Computed values

crystal & symmetry & case & theory & remark & result & experiment \\
\hline
AlB2-type TiB$_{2}$ & - & (10$\bar{1}$1)-oriented surface, 12.1 Å thick film & BLYP & doubtful: it includes the strain energy of another functional's geometry & surface energy per unit area 2.46 J m⁻² & - \\
Sc$_{4}$IrNi$_{2}$ & No. 166 & neutral interstitial hydrogen atom ($\mathrm{H_{i}}$), 28-atom host supercell, chemical potentials taken from the elemental phases & r2SCAN & - & formation energy -0.66 eV & - \\
BaSc$_{2}$S$_{3}$ & No. 164 & - & PBEsol & - & bulk modulus B 82 GPa & - \\
Fe2S3 & R-3c & - & PBEsol+SOC & - & electronic density of states near the Fermi level (within about 0.4 eV) 0.725 states/eV per atom & - \\
Ba$_{2}$VN$_{3}$ & No. 63 & carbon dopant on a nitrogen site ($\mathrm{C_{N}}$) (6-fold site), 1 of 18 replaced & PET-OMat-S (machine-learned potential) & - & substitution energy E$_{sub}$ 3.12 eV & - \\
beta-Si3N4 & P63/m & Nb substituting for Si, 8.33% Nb & PBEsol+DMFT & - & maximum long-time d-shell magnetic moment in the paramagnetic phase 0.870 Bohr magnetons; maximum short-time (τ = 0) d-shell moment 1.613 Bohr magnetons & - \\
Ge$_{2}$Sb$_{4}$STe$_{7}$ & No. 8 & - & HSE06 & - & calculated gap between the highest occupied and lowest unoccupied levels 0.122 eV & - \\
delafossite CuGaO$_{2}$ & - & gold dopant on a gallium site ($\mathrm{Au_{Ga}}$), x_Au = 7.69% & PBEsol & - & calculated largest spacing between adjacent energy levels near the Fermi level 0.371 eV; calculated gap between the highest occupied and lowest unoccupied levels 0.371 eV & undoped CuGaO2 (R-3m): band gap 2.55 eV (powder, optical absorption) \\
RuPS & No. 14 & - & HISS+SOC & - & calculated minimum direct band gap 2.171 eV & - \\
ZrBr$_{2}$I$_{2}$ & No. 2 & indium dopant on a zirconium site ($\mathrm{In_{Zr}}$), 1 of 6 replaced & r²SCAN+D3(BJ) & - & a-axis lattice constant 6.967 angstrom; lattice parameter b 7.064 angstrom; lattice parameter c 7.986 angstrom; average distance from the dopant site to its 2 nearest neighbors 2.519 angstrom; relative change in volume per atom -2.039 % & - \\
FeIr$_{2}$ & No. 12 & (100)-oriented surface, 9.3 Å thick film & HSE12s & not the ground state & total magnetic moment per atom 1.56 μB/atom & - \\
HfSn$_{2}$Se$_{6}$ & No. 162 & 2D sheet, 1-layer-thick film & rev-vdW-DF2 & - & calculated minimum direct band gap 0.588 eV & - \\
Nb$_{3}$Au & No. 223 & zinc dopant on a niobium site ($\mathrm{Zn_{Nb}}$), 1 of 24 replaced & r2SCAN & - & substitution energy E$_{sub}$ 0.18 eV & - \\
BiIn$_{3}$Sb$_{2}$Te$_{9}$ & No. 8 & - & HSE06+D3(BJ) & doubtful: it includes the strain energy of another functional's geometry & enthalpy of formation -0.24 eV per atom & - \\
TiHf$_{2}$NbC$_{4}$ & No. 160 & - & r2SCAN & - & electronic density of states near the Fermi level (within about 0.4 eV) 0.213 states/eV per atom & - \\
CdHgTe2 & - & Ga substituting for Hg in a sheet, 1 in 8 & HSE06 & - & calculated largest spacing between adjacent energy levels near the Fermi level 1.160 eV; calculated gap between the highest occupied and lowest unoccupied levels 0.000 eV & - \\
YRh4Ge2 & P42/mnm & (001) surface, 3.8 Å film & HISS & - & workfunction 4.59 eV & - \\
TlCdInBr$_{6}$ & No. 149 & (11$\bar{2}$0)-oriented surface, 10.5 Å thick film & HSE06 & - & calculated electronic band gap 3.96 eV & - \\
Sc2AlB3N6 & P31m & - & vdW-DF3-opt2 & - & enthalpy of formation -0.95 eV per atom & - \\
InS & No. 58 & yttrium dopant on an indium site ($\mathrm{Y_{In}}$), 1 of 16 replaced & r2SCAN & - & calculated largest spacing between adjacent energy levels near the Fermi level 1.064 eV; calculated gap between the highest occupied and lowest unoccupied levels 1.064 eV & undoped InS (β, orthorhombic, Pnnm): band gap 2.07 eV (indirect) \\
Ta$_{4}$Co$_{5}$Sb$_{5}$ & No. 82 & nickel dopant on a cobalt site ($\mathrm{Ni_{Co}}$) (7-fold site), 1 of 10 replaced & r2SCAN & - & calculated largest spacing between adjacent energy levels near the Fermi level 1.161 eV; calculated gap between the highest occupied and lowest unoccupied levels 0.000 eV & - \\
Sr$_{2}$TlInI$_{6}$ & No. 146 & neutral missing iodine atom ($\mathrm{V_{I}}$) (site 1 of 2), supercell of 30 atoms & HSE06 & - & calculated largest spacing between adjacent energy levels near the Fermi level 1.959 eV; calculated gap between the highest occupied and lowest unoccupied levels 0.885 eV; total spin magnetic moment of the cell 1 Bohr magnetons; largest on-site spin moment 0.119 Bohr magnetons & - \\
β-Nb$_{2}$C & - & (11$\bar{2}$0)-oriented surface, 8.1 Å thick film & GAM & - & calculated electronic band gap 0.00 eV & bulk NbC0.5 (alloy, orthorhombic): band gap 0 eV (a metal, no gap) \\
Ca3Mg2In2 & Immm & - & BLYP & - & volume 30.4 A^3/atom & - \\